How well do first-principles methods describe double perovskite La2MgIrO6?

### Curie-Weiss temperature
| source | value | notes |
|---|---|---|
| expt. | -19 K | from the magnetic susceptibility, on a polycrystal |
| DFT (r2SCAN) | 31 K | calculated |